Computed values

| compound | space group | system | lab value | method | remark | result |
|---|---|---|---|---|---|---|
| PaRuSi2 | Cmcm, No. 63 | (010) slab | - | RPBE | - | RPBE-calculated hydrogen adsorption energy ΔE_H* -0.15 eV; CO adsorption energy (RPBE) -0.61 eV; energy of adsorption of H minus that of CO using the Hammer–Hansen–Nørskov revised PBE (RPBE) functional 0.46 eV |
| Pb2WO5 | C2/m, No. 12 | - | optical gap = 3.9 eV (at an unstated temperature, by ultraviolet and visible reflectance, on a powder) | hybrid DFT (HSE06) | - | theoretical bandgap energy 3.99 eV |
| MAX-phase Zr2InN | - | - | - | DFT (r2SCAN) | - | net spin moment 0.00 μB/atom |
| Cs6Gd4O9 | P-3, No. 147 | - | - | DFT (r2SCAN) | - | ρ 5.77 g/cc; energy relative to the most stable decomposition products 53 meV/atom; E_coh per atom 4.90 eV atom⁻¹ |
| La2Tl | I4/mmm, No. 139 | (101) slab | - | DFT (PBE) | - | work function 2.57 eV |
| K3Bi4Te8 | R-3m, No. 166 | (01-12) slab, a different cut | - | DFT (r2SCAN) | - | γ_surf 0.18 J m⁻² |
| Ba3Y2O5Se | P4/mmm | - | - | DFT (r2SCAN) | - | volume per atom 20.3 Å^3/atom |
| RbCu4Sn2 | R-3m, No. 166 | (0001) slab, a different cut | - | DFT (r2SCAN) | - | γ_surf 0.60 J m⁻² |
| Th3CN2 | P-3m1 | (01-11) surface | - | DFT (r2SCAN) | - | γ_surf 1.33 J m⁻² |
| NaLiWO4 | P4122, No. 91 | - | - | DD-r2SCANH with spin-orbit coupling | - | theoretical bandgap energy 8.51 eV |
| TlCl3 | C2/m, No. 12 | - | - | hybrid DFT (HSE06) | - | theoretical direct band gap 3.40 eV |
| Rh2SiTe2 | P-3m1 | - | - | the learned potential PET-MAD, at its own relaxed structure and not DFT's | - | equilibrium volume predicted by a machine-learned interatomic potential 20.98 Å^3/atom; MLIP formation energy (MLIP-relaxed structures) -0.483 eV atom⁻¹; machine-learned force field energy above the hull of competing phases at MLFF-optimised geometries 133 meV/atom |
| layer of InP on +2.5%-strained GaAs, starting with the cation plane | - | - | - | PBE | positive if it keeps its carrier in the second material | ΔEv 0.390 eV; CBO 0.209 eV |
| TaMoN | P4/nmm, No. 129 | - | - | DFT (r2SCAN) | - | ρ 13.06 g/cc; energy relative to the most stable decomposition products 19 meV/atom; E_coh per atom 7.01 eV atom⁻¹; density of states at the Fermi level 0.23 per eV per atom |
| TiCu2P2 | P-3m1, No. 164 | - | - | DFT (r2SCAN) | - | ρ 5.52 g/cc; energy relative to the most stable decomposition products -5 meV/atom; E_coh per atom 4.45 eV atom⁻¹; density of states at the Fermi level 0.18 per eV per atom |
| Ga-doped Ge with a doping level of 10^19 cm⁻³ and a growth temperature of 900 °C | - | - | - | r2SCAN | - | log₁₀ of the hole density in cm⁻³ 19.01; supersaturation Δμ -1.04 eV |
| Cu3Br2Cl | Imm2, No. 44 | - | - | r2SCAN+rVV10 | - | volume per atom 21.0 Å^3/atom |
| carbon in silicon (001) strained by −1% and exposed to phosphorus at Δμ = −0.22 eV | - | - | - | r2SCAN | - | E_surf 0.925 J m⁻²; potential at the clearing threshold -0.748 eV; surface stress (mean) 2.99 N/m; distance to the nearest phase transition 0.45 eV |
| Nb3V2Si3 | Cmcm, No. 63 | spin-restricted | - | DFT (r2SCAN) | - | E_form -0.68 eV atom⁻¹ |
| TmZnIn | P63mc | (10-10) surface | - | learned potential, on a structure that it relaxed and DFT didn't | - | N adsorption energy from a machine-learned potential (structure relaxed with the same potential) -1.46 eV |
| ScGaO3 | R-3 | - | - | hybrid DFT (HSE06) | - | theoretical bandgap energy 6.20 eV |
| HfMoTc2 | Fm-3m | - | - | r2SCAN+rVV10 | - | E_form -0.33 eV atom⁻¹ |
| Ni2Pd2Bi3Sb | Pmm2, No. 25 | (001) slab | - | RPBE | - | RPBE-calculated hydrogen adsorption energy ΔE_H* -0.34 eV; RPBE-calculated oxygen adsorption energy ΔE_O* 0.91 eV; RPBE adsorption energy difference E_ads(H) − E_ads(O) -1.25 eV |
| Na4TiO4 | P-1, No. 2 | - | - | DFT (r2SCAN) | - | volume per atom 13.9 Å^3/atom |
| AlSbO4 | Cmmm | (100) surface | - | r2SCAN+rVV10 | - | γ_surf 1.04 J m⁻² |
| GaRuCl5 | C2/c, No. 15 | - | - | DFT (r2SCAN) | - | volume per atom 23.3 Å^3/atom |
| delafossite CuScO2 | R-3m | (01-12) surface | - | DFT (r2SCAN) | - | E_vac − E_VBM (semilocal DFT) 4.84 eV; semilocal EA 2.35 eV |
| Ta2Au | Cmme, No. 67 | - | - | DFT (r2SCAN) | - | net spin moment 0.00 μB/atom |
| La2GaAlO6 | R-3 | - | - | r2SCAN, of the electrons alone, at long wavelengths | - | index of refraction 2.116; refractive index anisotropy (Δn) 0.032 |
| LaRuPO | P4/nmm, No. 129 | - | - | DFT (r2SCAN) | - | ρ 6.84 g/cc; energy relative to the most stable decomposition products -131 meV/atom; E_coh per atom 6.37 eV atom⁻¹; density of states at the Fermi level 0.30 per eV per atom |
| beta-NaVO3 | Pnma | - | - | DFT (r2SCAN) | - | net spin moment 0.00 μB/atom |
| orthorhombic RuB2 | - | - | band gap = 0 eV (a metal, no gap) | DFT (r2SCAN) | - | theoretical bandgap energy 0.00 eV |